Compound, Space group, Case, Method, Remark, Highest phonon wavenumber at q = 0 (without LO–TO splitting) [cm-1], experiment
Pd2ZnBi, Fm-3m, on the lattice of Pd2AgBi, PET-OMAD-S (machine-learned potential), without LO-TO splitting, 116, -
TiNb4N5, "Immm, #71", -, PET-MAD-S 1.6 (machine-learned potential), without LO-TO splitting, 612, -
ordered MgSe0.8Te0.2, "I-4m2, #119", -, PET-OMat-S+D3(BJ) (machine-learned potential), without LO-TO splitting, 326, -
KBiHf2O6, "Amm2, #38", -, MACE-MPA-0 (machine-learned potential), without LO-TO splitting, 751, -
Hf2Ti2CN3, "R3m, #160", -, PET-OMAD-S (machine-learned potential), without LO-TO splitting, 653, -
Heusler TiFe2Sn, -, under biaxial strain of -2.4% in the (001) plane, PET-OMat-S (machine-learned potential), without LO-TO splitting, 277, -
TiPtS4, P2/m, -, PBE+D3(BJ), without LO-TO splitting, 340, -
PtPd5, "Pmmm, #47", -, PET-OMat-S (machine-learned potential), without LO-TO splitting, 205, -
CaB6, "Pm-3m, #221", -, DFT-r2SCAN, "doubtful: differences from other cells or methods may come from unequal k-meshes, smearings or other settings; without LO-TO splitting", 1282, "highest zone-centre phonon 1291 cm⁻¹ (13 K, Raman scattering)"
ordered Mg0.5Zn0.5SiO3, "Cm, #8", -, MACE-MPA-0 (machine-learned potential), without LO-TO splitting, 976, -
Na6CSe, "P-6m2, #187", -, PET-OMat-S (machine-learned potential), without LO-TO splitting, 313, -
ordered CoSi0.25Ge0.75, "R3, #146", -, DFT-r2SCAN, without LO-TO splitting, 395, -